Calculated properties

When AlGeNaO4 (space group I-4) is calculated with PBEsol, the electron effective mass is 0.44 m0.

We ran PBEsol on CsSbCl6 (cesium hexachloroantimonate) (space group R-3) and found that its lowest Γ-point phonon frequency excluding acoustic modes (imaginary reported as negative) is 33.73 1/cm.

We ran r2SCAN on Ni2Pt2W (space group C2/m) (remark: without LO-TO splitting) and found that its highest optical phonon frequency at Γ is 220 1/cm.

We ran vdW-DF3-opt2 on TiS2 (titanium disulfide) (space group P63mc) and found that its mean atomic volume is 19.1 Å^3/atom. Measurements on TiS2 (C2/m) find a volume of 39.12 Å³/atom (diffraction).

When GeNiPd (space group P4/nmm) (+1.5% biaxial strain in the (110) plane, other dimensions held) is calculated with HSE06, the calculated E_gap is 0.00 eV.

When RbCdIrI2Br2Cl2 (space group P1) is calculated with PBEsol, the mean atomic volume is 34.0 Å^3/atom.

When Ag2Br3INa2 (space group C2) is calculated with LDA, the calculated E_gap is 1.99 eV.

When As2Pd2Sr (space group I4/mmm) is calculated with PBEsol+SOC, the density of states N(E) averaged over approximately EF ± 0.2 eV is 0.394 states/eV per atom.

We ran PET-MAD-S 1.6 (machine-learned potential) on GaInSe2 (space group R3m) and found that its bulk elastic modulus is 28 GPa.

We ran r2SCAN-L on C6VZr5 (space group P-3m1) and found that its density of states N(E) averaged over approximately EF ± 0.4 eV is 0.268 states/eV per atom.

We ran HSEsol on CdMgSe3Zn (space group R3m) (on the lattice of MgCdZnS3) and found that its calculated E_gap is 2.50 eV.

When Ba2Sb2Se5 (space group P21/c) is calculated with r2SCAN, the lowest Γ-point phonon frequency excluding acoustic modes (imaginary reported as negative) is -59.71 1/cm, the average electronic part of the relative permittivity is 8.002 and the polarization-averaged long-wavelength refractive index is 2.829.

We ran PBEsol on CsF6Ge2Rb (space group Pm) (remark: doubtful) and found that its hole effective mass (harmonic mean over directions) is 1.569 m0.

We ran revTPSS on BrF2Rb (space group P63/mmc) and found that its hole effective mass (harmonic mean over directions) is 3.083 m0.

We ran r2SCAN on Pt2Rb4S2SeTe (space group Cm) (remark: without LO-TO splitting) and found that its highest optical phonon frequency at Γ is 307 1/cm.

When Ca2MnO6Zr (space group Fm-3m) (on the lattice of Sr2ZrMnO6) is calculated with DD-PBE0, the calculated E_gap is 3.30 eV.